Simulation summary

| Compound | Symmetry | Case | Method | Remark | Result | measured |
|---|---|---|---|---|---|---|
| rhombohedral KNbO3 | R3m | - | PET-OMat-S (machine-learned potential) | - | V/N 14 Å³ per atom | KNbO3 (P4mm): volume 12.98 Å³/atom (diffraction) |
| beta-gallium oxide | - | +2% biaxial strain in (001), no Poisson relaxation | B3PW91 | - | calculated minimum vertical band gap 4.041 eV | unstrained Ga2O3 (β, C2/m): smallest direct gap 4.9 eV (ARPES) |
| CaPtAs2O8 | C2/m | (001) biaxial strain, ε = +2% | PBEsol | - | ΔE vs. the undeformed cell 3.645 meV/atom; average in-plane stress (σxx + σyy)/2 (tensile > 0) 2.253 GPa | - |
| AuCd-type MoPt | - | uniaxial strain ε = -0.5% along [001] | PET-MAD-S 1.6 (machine-learned potential) | - | ΔE vs. the undeformed cell 0.472 meV/atom; uniaxial tensile stress (negative in compression) -2.007 GPa | - |
| Zr3Hf2TiGe2Si | Amm2 | - | PBEsol | - | polycrystalline P-wave velocity 5.434 km s⁻¹; polycrystalline transverse sound velocity 3.132 km s⁻¹; Debye temperature derived from elastic moduli 390.7 K | - |
| Ga3SnCN3 | Pm | - | PBEsol | - | K0 167 GPa | - |
| SnGe2SiSe8 | P-4 | - | HSE06 | - | calculated energy gap 2.4 eV | - |
| BaTa2O6 | P-31m | - | r2SCAN | without LO-TO splitting | maximum zone-center phonon frequency (no LO-TO splitting) 774 1/cm | - |
| MgPb3Se3Te | R3m | - | GFN1-xTB (tight binding) | without LO-TO splitting | maximum zone-center phonon frequency (no LO-TO splitting) 249 1/cm | - |
| HfIr | P4/mmm | - | PBEsol+SOC | - | N(E) within ~0.2 eV of EF 0.733 states/eV per atom; mean Fermi speed 5.136 10⁵ m/s | - |
| In2Ga2AlAs5 | R3m | - | r²SCAN+D3(BJ)+SOC | - | ΔHf -0.4 eV per atom | - |
| niobium tetrafluoride (NbF4) | I4/mmm | uniaxial strain ε = -2% along [100] | r²SCAN+rVV10 | without LO-TO splitting | maximum zone-center phonon frequency (no LO-TO splitting) 612 1/cm | - |
| Mo2Nb3N5 | P-6m2 | - | WC | doubtful: it includes the strain energy of another functional's geometry | ΔHf -1.2 eV per atom | - |
| Ca2Ga2Al2Se3S5 | P1 | - | PBEsol | doubtful: this method may have relaxed the cell to another structure than the given one | electron band mass 0.55 m_e | - |
| SrCuYSe3 | P2_1/m | - | TASK | - | calculated energy gap 1.4 eV | - |
| Li3YSc2S3Te3 | P31m | - | r2SCAN | - | ΔHf -1.7 eV per atom | - |
| Zr5Ag | P4/mmm | - | PET-MAD-S 1.6 (machine-learned potential) | - | lowest q = 0 optical phonon frequency ν_opt (minus sign if imaginary) 70.43 1/cm | - |
| Zr4ZnInN2 | P-6m2 | on the lattice of Ti4ZnInN2 | HSE06 | - | N(E) within ~0.2 eV of EF 0.246 states/eV per atom | - |
| La2YFeRu2Si6 | C2 | - | SG4 | - | V/N 18 Å³ per atom | - |
| In2Ge2Ga2Te5Se | Amm2 | - | HISS | - | V/N 27 Å³ per atom | - |
| Mo2Al | I4/mmm | - | r2SCAN | - | V/N 15 Å³ per atom | - |
| TaWSe2Te2 | P3m1 | +1% biaxial strain in the (0001) plane | LDA | - | N(E) within ~0.2 eV of EF 0.513 states/eV per atom | - |
| TiMnCoSn | F-43m | +3% biaxial strain in (001), no Poisson relaxation | PET-OMat-S (machine-learned potential) | without LO-TO splitting | maximum zone-center phonon frequency (no LO-TO splitting) 233 1/cm | - |
| La2TaNb3Au4 | C222 | - | HSEsol+SOC | - | V/N 21 Å³ per atom | - |